Computed values

DFT-r2SCAN run on B1 HLi finished: polycrystalline Poisson's ratio ν (Hill average) = 0.069, longitudinal wave velocity of the polycrystalline aggregate = 10.70 km/s, aggregate shear-wave velocity VS = 7.282 km/s, Debye temperature from elastic constants = 1173 K; vs expt.: Poisson's ratio 0.089 (powder, ultrasonic pulse-echo), longitudinal speed of sound 10.67 km/s (polycrystal, 298 K, 6Li isotope, ultrasound), transverse speed of sound 6.7 km/s (polycrystal, 298 K, 7Li isotope, shock waves), Debye temperature 936 K (0 to 298 K, calorimetric, average over temperature range)